Simulation summary

crystal	symmetry	functional	result	experiment
HgCd<sub>6</sub>Te<sub>7</sub>	R3	r2SCAN+rVV10	average volume per atom 34.6 Å3/atom	-
Zr<sub>3</sub>O<sub>3</sub>N<sub>2</sub>	P-1	r²SCAN	shear modulus G 67 GPa; Young's modulus (Y) 174 GPa	-
Sr<sub>3</sub>Mg<sub>3</sub>Sb<sub>4</sub>	I-43d	HSE06	computed band gap E<sub>g</sub> 1.36 eV	-
HfSiTe	P4/nmm	vdW-DF-cx	magnetization M 0.00 μB/atom	-
Ca<sub>2</sub>Mg<sub>2</sub>ThGe<sub>3</sub>O<sub>12</sub>	I4<sub>1</sub>/acd	r²SCAN	formation enthalpy -2.80 eV atom⁻¹	-
NaScSe<sub>2</sub>	R-3m	HSE06	magnetization M 0.00 μB/atom	-
ordered Ba<sub>0.5</sub>Sr<sub>0.5</sub>PtO<sub>3</sub>	P31m	r²SCAN	magnetization M 0.00 μB/atom	-
AlSi29C29N	Cm	r²SCAN	average volume per atom 10.3 Å3/atom	-
Co<sub>2</sub>NbGe	Fm-3m	r²SCAN	magnetization M 0.74 μB/atom	-
Rb2SiO3	Cmce	r²SCAN	magnetization M 0.00 μB/atom	-
TeI	P-3m1	r2SCAN+D4	formation enthalpy -0.03 eV atom⁻¹	TeI (α, P-1): formation enthalpy -7.91 kJ/mol (298.15 K, e.m.f.)
monoclinic BaBiO<sub>3</sub>	C2/m	r²SCAN	B<sub>0</sub> 119 GPa	bulk modulus 157 GPa (high-pressure X-ray diffraction)
La	P4/mmm	r2SCAN+rVV10	computed band gap E<sub>g</sub> 0.00 eV	La (phase not stated): band gap 0 eV (a metal, no gap)
CuGeSbTe	P-421m	r2SCAN+rVV10	average volume per atom 26.9 Å3/atom	-
MgTa<sub>2</sub>O<sub>6</sub>	P-31m	r²SCAN	B<sub>0</sub> 138 GPa	MgTa2O6 (P42/mnm): bulk modulus 205.8 GPa (powder, high-pressure synchrotron X-ray diffraction)
Chevrel-phase Mo<sub>3</sub>Te<sub>4</sub>(11-23) slab	-	r2SCAN+rVV10	E<sub>vac</sub> − E<sub>F</sub> 5.15 eV	-